hafnium titanium vanadium nitride Hf2TiVN4 [P4mm, No. 99], at 4 GPa
functional: DFT (r2SCAN)
(V − V0)/V0: -1.414 %

aluminum tantalum oxide AlTaO4 [Pbcn, No. 60], +1% biaxial strain in the (001) plane
functional: PW91
theoretical smallest direct gap: 3.424 eV

Y-Co compound YCo5 [P6/mmm, No. 191], +0.75% biaxial strain in the (0001) plane
functional: DFT (PBEsol)
average volume per atom: 13.3 A^3/atom
experiment: unstrained YCo5 (P6/mmm): volume = 14.02 Å³/atom (diffraction)

violarite (Ni2FeS4) [Fd-3m, No. 227]
functional: WC
electronic density of states near the Fermi level (within about 0.4 eV): 0.540 states/eV per atom

GeSi2 [Cm, No. 8], +2% uniaxial strain along [010]
functional: DFT (PBEsol)
average volume per atom: 21.1 A^3/atom

SiO2 [I41/amd, No. 141]
functional: non-SCC DFTB (tight binding)
energy relative to the C2221 phase: 306.5 meV atom⁻¹

ordered In0.5Ga0.5As [Cm, No. 8], -3% biaxial strain in the (001) plane
functional: PET-MAD-S 1.6 (machine-learned potential)
strain energy: 17.81 meV atom⁻¹
⟨σ∥⟩ (tension positive): -3.824 GPa

Mn-Co-Pd compound Mn2Co3Pd3 [P-4m2, No. 115]
functional: DFT (PBE)
density: 9.371 g/cm^3
average nearest-neighbor distance ⟨dNN⟩: 2.594 Å
lattice parameter a: 3.810 Å
unit-cell parameter c: 7.396 Å
mean distance between the palladium site and the 12 closest atoms: 2.688 Å

β-Si3N4
functional: DFT (r2SCAN)
static εr: 7.7
experiment: static permittivity = 7.9 (ceramic, hot-pressed, at 10 GHz)

zirconium niobium titanium silicide ZrNbTi2Si4 [Pmm2, No. 25]
functional: DFT (r2SCAN)
lattice parameter a: 3.655 Å
cell parameter along the b axis: 7.471 Å
unit-cell parameter c: 4.678 Å
density: 5.097 g/cm^3
average nearest-neighbor distance ⟨dNN⟩: 2.616 Å

lead titanium oxide PbTiO3 [I4/mcm, No. 140], at 16 GPa
functional: DFT (PBE)
(V − V0)/V0: -7.539 %

24R-SiC [R3m, No. 160], +2.4% biaxial strain in the (0001) plane, other dimensions held
functional: MEAM (force field)
strain energy: 20.94 meV atom⁻¹
⟨σ∥⟩ (tension positive): 12.87 GPa

hafnium niobium nitride HfNbN2 [Cm, No. 8]
functional: DFT (PBEsol)
theoretical band gap: 0.00 eV

In6GaSb2As5 [R3m]
functional: DFT (PBEsol)
average volume per atom: 29.2 A^3/atom

LiMgZnMn3O8 [R3m], -0.75% biaxial strain in the (0001) plane
functional: DFT (PBEsol)
out-of-plane strain ε⊥ for the (0001) orientation: 0.536 %

wurtzite AlAs, on the lattice of GaAs
functional: GFN1-xTB (tight binding)
remark: without LO-TO splitting
top zone-centre optical mode: 294 cm⁻¹
experiment: unstrained AlAs (zinc blende, F-43m): highest zone-centre phonon = 363 cm⁻¹ (Raman)